| Crystal | Space group | System | Method | Remark | Result | experimental value |
|---|---|---|---|---|---|---|
| AlScO₃ | R3c, rhombohedral | neutral Al vacancy (V_Al), 40-atom simulation cell | r2SCAN | - | calculated maximum gap around the Fermi energy 4.246 eV; calculated HOMO-LUMO gap 0.573 eV | - |
| CsAg2Cl2I | P21/m | - | PET-OMat-S (machine-learned potential) | - | average volume per atom 36 Å³ per atom | - |
| NbTiSrBaO₆ | Pmmm, orthorhombic | - | PBEsol | - | average DOS within approximately ±0.4 eV of the Fermi level 0.212 states/eV per atom; Hill-averaged shear modulus GH 103.9 GPa; Young's modulus E in the Hill approximation 262.0 GPa; enthalpy of mixing ΔH_mix from the P4/mmm end members Sr₂TiNbO₆ and Ba₂TiNbO₆ 1.892 meV per atom; ν_VRH 0.261; longitudinal sound speed in the polycrystalline material 7.298 km/s | - |
| Ga₄In₄Se₃STe₄ | - | sheet | PBE | doubtful | EA 3.9 eV | - |
| MoN | P6₃/mmc, hexagonal | Bi-on-Mo substitution (Bi_Mo) (site 2 of 2), 1 of 16 replaced | RPBE | - | average DOS within approximately ±0.4 eV of the Fermi level 0.433 states/eV per atom | - |
| AlInO₃ | P6₃/mmc, hexagonal | neutral O vacancy (V_O) (4-fold site), 40-atom simulation cell | PBEsol | doubtful: the result may have an error that comes from the set-up or the analysis | average outward movement of the atoms coordinating the defect site 0.175 Å | - |
| cubic antiperovskite Ca₃NBi | - | - | PBEsol | - | cell parameter a 4.853 Å; mass density 4.988 g cm⁻³; average nearest-neighbor distance 2.627 Å; mean interatomic distance between bismuth and its 12 nearest neighbouring atoms 3.431 Å | a = 4.888 Å (powder X-ray diffraction) |
| FeMgCaH₆ | F4̄3m, cubic | In-on-Fe substitution (In_Fe), 1 of 4 replaced | r2SCAN | doubtful | M_tot per cell 0.927 Bohr magnetons; largest single-site spin moment (m_max) 0.263 Bohr magnetons | - |
| TaWGe2Si2 | Amm2 | (010) surface, 4.6 Å film | r2SCAN | - | work function φ 4.5 eV | - |
| SnSiO₄ | Cmmm, orthorhombic | neutral O vacancy (V_O) (3-fold site), +0.8% biaxial strain in the (001) plane ({001} in the parent tetragonal cell), 24-atom supercell, referenced to the pure elements | rSCAN | doubtful: it includes the strain energy of another functional's geometry | formation energy 4.3 eV | - |
| NiSi | Pmmn | (100) surface, 5.9 Å film | vdW-DF-C09 | - | average DOS within approximately ±0.2 eV of the Fermi level 0.367 states/eV per atom | - |
| ZnMgTe₂(112̄0) surface | P3m1, trigonal | 8.8 Å thick film | r2SCAN | - | average nearest-neighbor distance 2.645 Å; z_max − z_min of the slab's atomic positions 7.294 Å; minimum nearest-neighbour distance 2.572 Å | - |